DFT results

## hexagonal AlScCO (space group #186)
PET-MAD-S 1.6 (machine-learned potential) results
mean atomic volume: 11.6 Å³/atom
experimental value: AlScCO (R-3m): volume 11.55 Å³/atom (293 K, diffraction)

## orthorhombic MoTa3 (space group #65)
r2SCAN+D3(BJ)-ATM results
mean atomic volume: 17.2 Å³/atom

## RbTlSn2Cl6 (space group R3)
PBEsol results
mean atomic volume: 32.1 Å³/atom

## trigonal Ag2Ni3Mg (space group #164)
MS0 results
mean atomic volume: 13.4 Å³/atom

## tetragonal AlNiRuNb (space group #119), at 6 GPa
LDA results
mean atomic volume: 13.1 Å³/atom

## trigonal Pb2SnSSe2 (space group #164)
PET-OMAD-S (machine-learned potential) results
mean atomic volume: 26.8 Å³/atom

## hexagonal ZnLaSi (space group #187)
PET-OMat-S (machine-learned potential) results
mean atomic volume: 22.6 Å³/atom

## TlCu3S2 (space group P-3m1)
r2SCAN results
mean atomic volume: 23.1 Å³/atom